{"compound": "Tl₂SiSe₃", "space_group": "P1̄", "measured": "Tl2SiSe3 (phase not stated): band gap = 2.1 eV", "method": "HSE06 hybrid DFT", "calculated band gap [eV]": 2.38}
{"compound": "Cd₂MgSe₂Te", "space_group": "Immm", "method": "GGA-PBEsol", "density of states within about 0.2 eV of the Fermi level [states/eV per atom]": 0.131}
{"compound": "wurtzite InBi", "method": "HSE06 hybrid DFT", "remark": "doubtful: it includes the strain energy of another functional's geometry", "energy relative to the P4/nmm structure [meV/atom]": -26.87}
{"compound": "Ga₃B₄P₇", "space_group": "I4̄m2", "system": "-3% biaxial strain in the (100) plane", "method": "MACE-MPA-0 (machine-learned potential)", "energy relative to the unstrained cell [meV/atom]": 18.44, "mean in-plane stress, positive in tension [GPa]": -6.710}
{"compound": "fluorite-type AuIn₂", "system": "+1% biaxial strain in the (110) plane, other dimensions held", "method": "GGA-PBEsol", "lowest optical phonon at the zone centre (negative if imaginary) [cm⁻¹]": 110.4}
{"compound": "stannite-type CuMn2InSe4", "space_group": "I-42m", "system": "-2.25% biaxial strain in the (001) plane, other dimensions held", "method": "r2SCAN meta-GGA", "largest spin moment on one atom [μB]": 4.287, "energy relative to the unstrained cell [meV/atom]": 9.783, "mean in-plane stress, positive in tension [GPa]": -2.956}
{"compound": "InGa₄AlSb₆", "space_group": "P3m1", "method": "MACE-MPA-0 (machine-learned potential)", "remark": "without LO-TO splitting", "highest zone-center phonon frequency [cm-1]": 281}
{"compound": "rock-salt CaO", "space_group": "Fm-3m", "system": "-0.8% biaxial strain in the (111) plane", "measured": "unstrained CaO (Fm-3m): highest zone-centre phonon = 311 cm⁻¹", "method": "N12", "remark": "without LO-TO splitting", "highest zone-center phonon frequency [cm-1]": 276}
{"compound": "CsCl-type PdIn", "system": "+1.6% uniaxial strain along [110]", "method": "HSE06 hybrid DFT", "volume [Å³/atom]": 17.6}
{"compound": "MgBeSbH", "space_group": "P3m1", "method": "MACE-MPA-0 (machine-learned potential)", "elastic constant C44 [GPa]": 18.77, "Poisson's ratio (Hill average)": 0.334, "longitudinal speed of sound in a polycrystal [km/s]": 4.441, "transverse speed of sound in a polycrystal [km/s]": 2.215, "elastic Debye temperature [K]": 295.7}
{"compound": "RbAg3Mg4Sb4", "space_group": "I4mm", "method": "revTPSS", "remark": "doubtful: it includes the strain energy of another functional's geometry", "formation energy [eV/atom]": -0.15}
{"compound": "Nb₃Fe", "space_group": "Fm3̄m", "system": "on the lattice of Nb3Ru", "method": "HISS", "net magnetic moment [μB/atom]": 0.40}
{"compound": "ordered CdS₀.₂₅Te₀.₇₅", "space_group": "Amm2", "method": "PET-OMat-S (machine-learned potential)", "lowest optical phonon at the zone centre (negative if imaginary) [cm⁻¹]": 24.07}
{"compound": "TiRuAl₂", "space_group": "F4̄3m", "method": "GGA-PBEsol", "mean electron effective mass [m_e]": 0.42}
{"compound": "Mo2WSi6", "space_group": "C222", "method": "OFR2", "remark": "doubtful: it includes the strain energy of another functional's geometry", "formation energy [eV/atom]": -0.36}
{"compound": "Ba4SiGeO8", "space_group": "Pmn21", "method": "rigid-ion Morse (force field)", "volume [Å³/atom]": 17.0}
{"compound": "IrRu", "space_group": "R-3m", "method": "DFT-LDA", "volume [Å³/atom]": 13.5}
{"compound": "CaAl₂S₄", "space_group": "R3̄m", "method": "PBEsol+D3(BJ)", "remark": "without LO-TO splitting", "highest zone-center phonon frequency [cm-1]": 594}
{"compound": "CuHfN₂", "space_group": "I4₁/amd", "method": "GGA-PBEsol", "volume [Å³/atom]": 11.2}
{"compound": "Mg₂Y₃Sc", "space_group": "P4/mmm", "system": "+3% uniaxial strain along [100], other dimensions held", "method": "PET-OMAD-S (machine-learned potential)", "lowest optical phonon at the zone centre (negative if imaginary) [cm⁻¹]": 77.09}
{"compound": "Cs₃TeO₄H", "space_group": "P4̄3m", "method": "GGA-PBEsol", "mean electron effective mass [m_e]": 1.13}
{"compound": "ReTiMo₂Te₈", "space_group": "Pmm2", "method": "PBEsol+SOC", "net magnetic moment [μB/atom]": 0.00}
{"compound": "Hf₂ZrC₂N", "space_group": "I4mm", "method": "EV93", "density of states within about 0.2 eV of the Fermi level [states/eV per atom]": 0.202, "Drude plasma energy (mean over directions) [eV]": 5.546, "Drude plasma energy (in the basal plane) [eV]": 5.628, "Drude plasma energy (along c) [eV]": 5.379, "resistivity times mean free path, ρλ (mean over directions) [10⁻¹⁶ Ω m²]": 13.68, "resistivity times mean free path, ρλ (in the basal plane) [10⁻¹⁶ Ω m²]": 13.30}
{"compound": "CdSiAsP", "space_group": "I2₁2₁2₁", "method": "r2SCAN meta-GGA", "density [g/cm³]": 4.537, "mean distance to the nearest neighbour [Å]": 2.369, "lattice constant a [Å]": 5.763, "lattice constant b [Å]": 5.843, "lattice constant c [Å]": 10.71, "mean distance from the Cd site to its 4 nearest neighbours [Å]": 2.608}